Computed values

Within r2SCAN meta-GGA, CaInMg₂ [#59] is found to have a cell volume per atom of 26 Å³ per atom. Cu₂In₂Sn [#15] was studied in r2SCAN meta-GGA, where its cell volume per atom equals 20 Å³ per atom. Within r²SCAN+rVV10, TlPdPS4 [I4/mcm] is found to have a cell volume per atom of 27 Å³ per atom. Co₄Hf₃P₄ [#71] was studied in r2SCAN meta-GGA, where its cell volume per atom equals 13 Å³ per atom. CoNi₄Pt₃ [#123] was studied in r2SCAN meta-GGA, where its cell volume per atom equals 13 Å³ per atom. Within r2SCAN meta-GGA, PtSn₃V₁₂ [#47] is found to have a cell volume per atom of 15 Å³ per atom. Within r2SCAN meta-GGA, CoGa₂In [#63] is found to have a cell volume per atom of 16 Å³ per atom. Li₂Mo₂O₁₀Pu [#2] was studied in r2SCAN meta-GGA, where its cell volume per atom equals 15 Å³ per atom. Within r2SCAN meta-GGA, ZrPd5As [P4/mmm] is found to have a cell volume per atom of 16 Å³ per atom. As measured, Ca3Al2(SO4)(OH)2F8·2H2O (C2/c) has a volume of 10.66 Å³/atom (diffraction). Within r2SCAN meta-GGA, Ca3Al2(SO4)(OH)2F8·2H2O [C2/c] is found to have a cell volume per atom of 11 Å³ per atom. Au₄CaGa₂Zn [#166] was studied in r2SCAN meta-GGA, where its cell volume per atom equals 19 Å³ per atom. Within r2SCAN meta-GGA, TaNbCAs [P-3m1] is found to have a cell volume per atom of 14 Å³ per atom. Li₄MgO₆Po [#5] was studied in r2SCAN meta-GGA, where its cell volume per atom equals 10 Å³ per atom. As measured, CaO3Zr (Pm-3m) has a volume of 12.99 Å³/atom (diffraction). Within r2SCAN meta-GGA, CaO₃Zr [#63] is found to have a cell volume per atom of 13 Å³ per atom. Within r2SCAN meta-GGA, ScTaNi2Sn2 [Pmn21] is found to have a cell volume per atom of 18 Å³ per atom. Within r2SCAN meta-GGA, NaBr2F8 [I422] is found to have a cell volume per atom of 16 Å³ per atom. AgGa₂Te₄ [#111] was studied in r²SCAN+rVV10, where its cell volume per atom equals 31 Å³ per atom. Within r²SCAN+U, CaCoO₆Ru [#149] is found to have a cell volume per atom of 12 Å³ per atom. Ba₂BiNSr [#123] was studied in r²SCAN+rVV10, where its cell volume per atom equals 32 Å³ per atom. V2Ga3Al4 [C2/m] was studied in r2SCAN meta-GGA, where its cell volume per atom equals 15 Å³ per atom. Within r2SCAN meta-GGA, AcBa₂F₈Tl [#119] is found to have a cell volume per atom of 20 Å³ per atom. Al₅Fe₅Y₂ [#47] was studied in r2SCAN meta-GGA, where its cell volume per atom equals 16 Å³ per atom. Within r2SCAN meta-GGA, Pt8In2Sb [P4/mmm] is found to have a cell volume per atom of 17 Å³ per atom. Within r2SCAN meta-GGA, Ge₃NiRhSc [#139] is found to have a cell volume per atom of 16 Å³ per atom. ordered Mg₀.₂Zn₀.₈Pt₃ [#123] was studied in r2SCAN meta-GGA, where its cell volume per atom equals 15 Å³ per atom. Within r2SCAN meta-GGA, AuSn₃Sr₂ [#69] is found to have a cell volume per atom of 31 Å³ per atom. Experimentally, BaSn3 (P63/mmc) has a volume of 30.93 Å³/atom (120 K, diffraction). Within r2SCAN meta-GGA, BaSn₃ [#166] is found to have a cell volume per atom of 32 Å³ per atom. CsF₆FeSr [#74] was studied in r²SCAN+U, where its cell volume per atom equals 18 Å³ per atom. O₆Pb₂TiZr [#6] was studied in r2SCAN meta-GGA, where its cell volume per atom equals 14 Å³ per atom. Within r²SCAN+U, AlCrF₆Rb [#74] is found to have a cell volume per atom of 14 Å³ per atom. Within r²SCAN+rVV10, Br₈FTc₂ [#2] is found to have a cell volume per atom of 28 Å³ per atom. Ba2Mg [Pnma] was studied in r2SCAN meta-GGA, where its cell volume per atom equals 49 Å³ per atom.